First-principles data

1. Bi$_2$BaS$_4$ in R-3m, #166: rVV10 formation energy per atom -1.0 eV/atom
2. ZrCdK$_2$O$_4$ in I-4, #82: HSE06 (remark: doubtful: it relaxed to a cell whose proportions differ from the given one's by over 8%) atomic volume 19 Å^3/atom
3. Ca$_2$Zn$_2$GeSn in P-6m2, #187: PBEsol lowest zone-center optical phonon frequency (negative if imaginary) -66.13 cm⁻¹
4. delafossite silver aluminium oxide in R-3m, #166, pressurized to 1.5 GPa: PET-OMat-S (machine-learned potential) atomic volume 11 Å^3/atom [measured: AgAlO2 (P63/mmc) at ambient pressure: volume 11.09 Å³/atom (diffraction)]
5. Ga$_3$Rh$_2$Ni in P4/mmm, #123: HSE06 average DOS within approximately ±0.2 eV of the Fermi level 0.281 states/eV per atom
6. Rh$_6$VW in P-6m2, #187: MACE-MPA-0 (machine-learned potential) formation energy per atom -0.3 eV/atom
7. Y2PTe in C2/m: r2SCAN+rVV10 average DOS within approximately ±0.4 eV of the Fermi level 0.343 states/eV per atom
8. Hg$_4$Mg$_2$Se$_3$S$_3$ in P1, #1: HISS+SOC atomic volume 26 Å^3/atom